Compound & Space group & System & Method & Remark & Result & experiment \\
\hline
chalcopyrite CuAlS2 & I-42d & (110) surface, 5.7 Å film & DFT-PBEsol & doubtful: it includes the strain energy of another functional's geometry & γ$_{surf}$ 0.65 J/m² & - \\
monoclinic Al$_{6}$Ga & C2/m, no. 12 & - & DFT-PBEsol & - & lattice parameter a 9.415 angstrom; lattice parameter b 2.856 angstrom; unit cell dimension c 8.536 angstrom & - \\
GePb$_{3}$Se$_{4}$ & - & two-dimensional (2D) nanosheet & DFT-r2SCAN & doubtful: it includes the strain energy of another functional's geometry & mixing energy relative to isostructural GeSe and PbSe sheets 16.71 meV per atom & - \\
trigonal CHfN$_{2}$Ti$_{2}$ & P3m1, no. 156 & substitutional W on the Hf site, 1 in 4 & PET-MAD-S 1.6 (machine-learned potential) & - & substitution energy 2.99 eV & - \\
cubic Br$_{12}$Cs$_{4}$PbSn$_{3}$ & Im$\bar{3}$m, no. 229 & - & DFT-r2SCAN & - & electron band mass 0.16 m₀ & - \\
tetragonal ordered RbCaAs$_{0.5}$Sb$_{0.5}$ & P4mm, no. 99 & substitutional Sr on the Rb site (next to 4 As, 4 Ca, 4 Rb and 2 Sb), under +1.5% of biaxial strain in the (001) plane, 1 in 8 & DFT-PBEsol & - & substitution energy 0.59 eV & - \\
B1 caesium chloride & - & (1 1 0) surface plane, 4.9 Å film & DFT-PBEsol & - & ⟨d$_{NN}$⟩ 3.247 angstrom; slab thickness d between the centres of the outermost atoms 2.240 angstrom; shortest interatomic distance 3.247 angstrom & - \\
rhombohedral ordered GaP$_{0.6}$As$_{0.4}$ & R3m, no. 160 & (11$\bar{2}$0) surface plane, 5.9 Å film & DFT-r2SCAN & - & γ$_{surf}$ 0.86 J/m² & - \\
monoclinic Tl$_{2}$ZnCl$_{4}$ (thallium tetrachlorozincate) & P2$_{1}$, no. 4 & - & DFT-PBE & - & E$_{f}$ -1.14 eV per atom & - \\
α-TiNBr & Pmmn & sheet, 2 layers & PBE+D3(BJ) & - & cleaving energy 0.29 J/m² & - \\
wurtzite ZnO & P63mc & - & DFT (LDA) & - & theoretical E$_{g}$ 1.02 eV & band gap 3.37 eV (powder, 10 K, photoluminescence) \\
cubic PdTe$_{2}$ (palladium ditelluride) & Pa$\bar{3}$, no. 205 & (0 0 1) surface plane, 6.6 Å film & DFT-PBE & - & CBM depth below vacuum 4.69 eV & - \\
WS$_{2}$ (tungsten(IV) sulfide) & - & neutral vacancy on the W sublattice in a sheet, 36-atom cell & DFT-PBEsol & - & ionization potential 5.63 eV & - \\
Pb5S4Se & I4/mmm & (100) surface, 6.3 Å film & vdW-DF-C09 & - & WF 4.30 eV & - \\
wurtzite AlN & P63mc & (10-10) surface, 10.8 Å film & HSE06@PBE & - & theoretical E$_{g}$ 3.84 eV & bulk AlN (wurtzite, P63mc): band gap 6.2 eV (298 K) \\
hexagonal ordered Mg$_{0.5}$Zn$_{0.5}$O & P$\bar{6}$m2, no. 187 & (11$\bar{2}$0) surface plane, 3.5 Å film & DFT (LDA) & - & γ$_{surf}$ 1.47 J/m² & - \\
cubic SrB$_{6}$ (strontium boride) & Pm$\bar{3}$m, no. 221 & (1 1 0) surface plane, 8.9 Å film & PBEsol+D3 & doubtful: it includes the strain energy of another functional's geometry & γ$_{surf}$ 3.25 J/m² & - \\
monoclinic ordered Ge$_{0.75}$Si$_{0.25}$O$_{2}$ & C2, no. 5 & substitutional Sb on the Ge site (site 2 of 2), 1 in 6 & DFT-r2SCAN & - & net magnetic moment of the simulation cell (spin only) 1 Bohr magnetons; largest local magnetic moment (spin contribution) 0.224 Bohr magnetons & - \\
orthorhombic O$_{4}$TaW & Cmmm, no. 65 & (0 1 0) surface plane, 3.5 Å film & DFT-PBEsol & - & γ$_{surf}$ 1.53 J/m² & - \\
HfZrSe4 & P2/c & - & r²SCAN+D3(BJ) & - & atomic volume 25.3 A^3/atom & - \\
GeBi4Te7 & P-3m1 & neutral Bi vacancy (site 2 of 2), 36-atom cell & DFT-HSE06 & doubtful: the moment doesn't fit the electron count, so bands are partly filled on this k-mesh & theoretical largest gap near E$_{F}$ 0.615 eV; theoretical E$_{gap}$ (HOMO-LUMO) 0.000 eV; net magnetic moment of the simulation cell (spin only) 2 Bohr magnetons; largest local magnetic moment (spin contribution) 0.318 Bohr magnetons & undoped GeBi4Te7 (P-3m1): band gap 0.21 eV (electrical resistivity) \\
orthorhombic ordered Al$_{0.25}$In$_{0.75}$P$_{0.25}$As$_{0.5}$Sb$_{0.25}$ & Amm2, no. 38 & - & PET-OMat-S (machine-learned potential) & - & atomic volume 23.3 A^3/atom & - \\
GaTe (gallium monotelluride) & - & neutral vacancy on the Ga sublattice (site 3 of 3) in a sheet, 36-atom cell & PBE+D3 & doubtful & net magnetic moment of the simulation cell (spin only) 0.000 Bohr magnetons; largest local magnetic moment (spin contribution) 0.000 Bohr magnetons & - \\
half-Heusler zirconium nickel stannide & F$\bar{4}$3m, no. 216 & substitutional Cu on the Ni site, 12.5% Cu & DFT-PBEsol & - & lattice parameter a 6.080 angstrom; average distance from the impurity site to the 8 nearest atoms 2.666 angstrom; atomic volume change ΔΩ/Ω$_{0}$ 0.504 % & - \\
orthorhombic TaW$_{3}$ & Cmmm, no. 65 & - & DFT-PBEsol & - & softest optical mode frequency at q = 0 (negative if unstable) 96.44 cm^-1 & - \\
IrRu & - & thin film exposing the (110) face, about 8 Å thick ({100} on the underlying cubic axes) & DFT-PBE & - & mean density of states in a window of roughly ±0.2 eV centred on E$_{F}$ 1.220 states/eV per atom & - \\
CsKSiF6 & F-43m & (110) surface, 9.1 Å film & DFT (LDA) & doubtful: it includes the strain energy of another functional's geometry & γ$_{surf}$ 0.23 J/m² & - \\
orthorhombic Cd3SSeTe(010) surface & Imm2 & 6.6 Å slab & PW91 & - & ionization potential 5.41 eV & - \\
monoclinic B$_{2}$CoFe & P2$_{1}$/m, no. 11 & (0 1 0) surface plane, 6.0 Å film & DFT-PBE & - & magnetic moment 0.28 μ_B/atom & - \\
trigonal C$_{3}$NbTa$_{2}$ & P$\bar{3}$m1, no. 164 & - & optB88-vdW & - & mean density of states in a window of roughly ±0.2 eV centred on E$_{F}$ 0.315 states/eV per atom & - \\
triclinic ordered PbS$_{0.5}$Se$_{0.25}$Te$_{0.25}$ & P$\bar{1}$, no. 2 & neutral S-on-Se antisite, 32-atom cell, from the pure elements & PET-OMAD-S (machine-learned potential) & - & energy of formation 0.03 eV & - \\
zinc-blende gallium monophosphide & - & neutral P-on-Ga antisite, 32-atom cell, P-rich & PET-OMat-S+D3(BJ) (machine-learned potential) & - & energy of formation 1.74 eV & - \\